{"compound": "Ga8Pd3Ca3", "space_group": "Immm, orthorhombic", "method": "r²SCAN", "E_form [eV/atom]": -0.66}
{"compound": "NaIO3", "space_group": "R3m, rhombohedral", "method": "r²SCAN", "mean atomic volume [Å3/atom]": 17.8, "experimental value": "NaIO3 (Pna21): volume 14.94 Å³/atom (diffraction)"}
{"compound": "Rh2Sm2Li", "space_group": "Immm, orthorhombic", "method": "PBEsol", "ΔE(f → empty bands) in the Hubbard-I limit [eV]": 5.1}
{"compound": "PbAlO4B", "space_group": "Pnma, orthorhombic", "method": "r2SCANh", "calculated direct gap Eg^dir [eV]": 4.21, "D_calc [g/cc]": 6.36, "formation energy with respect to competing phases [meV per atom]": -28}
{"compound": "V3KO7", "space_group": "C2/m, monoclinic", "method": "r2SCAN+U", "bulk modulus [GPa]": 71}
{"compound": "ZnNaAs", "space_group": "P4/nmm, tetragonal", "method": "HSE06", "calculated E_gap [eV]": 1.22}
{"compound": "ordered AlSb0.5P0.5", "space_group": "I-42d, tetragonal", "method": "r2SCAN+rVV10", "bulk modulus [GPa]": 73}
{"compound": "R-Nb2O5", "method": "G0W0 with the Bethe-Salpeter equation (from r2SCAN)", "remark": "estimated for the indirect exciton, with the direct one at 3.85 eV", "calculated optical energy gap from BSE on top of G0W0 [eV]": 3.24, "experimental value": "Nb2O5 (phase not stated): band gap 3.4 eV (approximate)"}
{"compound": "NaSCN", "space_group": "Pnma, orthorhombic", "method": "r²SCAN", "modulus of rigidity (G) [GPa]": 7.9, "Young's modulus E [GPa]": 21}
{"compound": "ordered Sb2Se1.5S1.5", "space_group": "Pmc21, orthorhombic", "method": "r2SCAN+rVV10", "modulus of rigidity (G) [GPa]": 16, "Young's modulus E [GPa]": 42}
{"compound": "CrMnB3", "space_group": "Cmcm", "method": "r²SCAN", "modulus of rigidity (G) [GPa]": 202, "Young's modulus E [GPa]": 470}
{"compound": "ZnEu2Ge3(10-12) surface", "space_group": "P63/mmc, hexagonal", "method": "r²SCAN", "work function Φ [eV]": 3.16}
{"compound": "PoO2", "space_group": "Fm-3m, cubic", "method": "HSE06", "calculated E_gap [eV]": 2.58}
{"compound": "Al2Mg2Te2S3", "space_group": "P-3m1, trigonal", "method": "r2SCAN+rVV10", "E_form [eV/atom]": -1.16}
{"compound": "VTi3C4", "space_group": "Pm-3m, cubic", "method": "r²SCAN", "calculated E_gap [eV]": 0.00}
{"compound": "spinel MgY2S4", "method": "r²SCAN", "bulk modulus [GPa]": 67}
{"compound": "HfPtGe", "space_group": "Pnma", "system": "no spin", "method": "r²SCAN", "E_form [eV/atom]": -0.96}
{"compound": "ordered Hf0.5Ti0.5O2", "space_group": "P21212, orthorhombic", "method": "HSE06", "calculated E_gap [eV]": 4.34, "experimental value": "Hf0.5Ti0.5O2 (orthorhombic, Pbcn): optical gap 3.42 eV (film, annealed, indirect allowed transition, XPS Hf:Ti 0.38:0.62, optical absorption)"}
{"compound": "Mg2PbF6", "space_group": "P4/mmm, tetragonal", "method": "r²SCAN", "net magnetic moment μ [Bohr magnetons per atom]": 0.00}
{"compound": "Cr2V3B6(151) surface", "space_group": "Cmmm, orthorhombic", "system": "spin-unpolarized", "method": "r²SCAN", "E_surf [J/m^2]": 3.20}
{"compound": "Ru3CoY2(0001) surface", "space_group": "R-3m, rhombohedral", "method": "r²SCAN", "E_surf [J/m^2]": 1.83}
{"compound": "BaSi6ON8", "space_group": "Imm2, orthorhombic", "method": "r²SCAN", "mean atomic volume [Å3/atom]": 11.9}
{"compound": "LiPH2Se2", "space_group": "C2/m, monoclinic", "method": "r²SCAN", "modulus of rigidity (G) [GPa]": 6, "Young's modulus E [GPa]": 14}
{"compound": "C14 Be2W(10-11) surface", "space_group": "P63/mmc, hexagonal", "method": "r²SCAN", "E_surf [J/m^2]": 3.65}
{"compound": "CuMn2O4", "space_group": "I41/amd", "system": "(001) surface", "method": "r²SCAN", "E_surf [J/m^2]": 0.74}
{"compound": "diaspore (AlO(OH))", "space_group": "Pnma", "method": "HSE06", "calculated E_gap [eV]": 7.74}
{"compound": "GaZn2Mn", "space_group": "P4/mmm, tetragonal", "method": "r²SCAN", "modulus of rigidity (G) [GPa]": 56, "Young's modulus E [GPa]": 138}
{"compound": "NiGdSi2(111) surface", "space_group": "Cmcm, orthorhombic", "method": "r²SCAN", "work function Φ [eV]": 4.14}
{"compound": "La2Mn3IrSi4", "space_group": "P-4m2", "method": "r2SCAN+DMFT at 600 K with a fixed double counting", "magnetic-ion PDOS normalized to the total DOS at the poorer DMFT gap edge (0 when the gap is absent or determined by a wide band) [%]": 0.00, "DMFT lasting moment m averaged over the Mn sites [μ_B]": 2.48}
{"compound": "BaBePO4F", "space_group": "Cc, monoclinic", "method": "r²SCAN", "modulus of rigidity (G) [GPa]": 42, "Young's modulus E [GPa]": 106}
{"compound": "cubic perovskite UKO3", "method": "r²SCAN", "maximum local magnetic moment [μ_B]": 0.92, "magnetization [T]": 0.00, "energy gain of the FM state over the most stable alternative spin configuration [meV per magnetic atom]": -15, "experimental value": "ordered moment 0.2 μB (for U, roughly, at a low temperature, by neutron diffraction, on a powder)"}
{"compound": "PdCs2H6", "space_group": "Fm-3m, cubic", "method": "r2SCANh", "E_form [eV/atom]": -0.30}